| Formula | Space group | System | measured | Functional | Remark | Result |
|---|---|---|---|---|---|---|
| Ca3Si4 | P63/m | - | formation enthalpy = -284.2 kJ/mol (powder, 298 K, Knudsen effusion mass spectrometry and microbalance) | r²SCAN | - | heat of formation -0.5 eV/atom |
| HgCdO2 | No. 14 | (10-2) surface plane | - | r2SCAN+rVV10 | perhaps lowered by a distortion | surface energy per unit area 1.0 J/m^2 |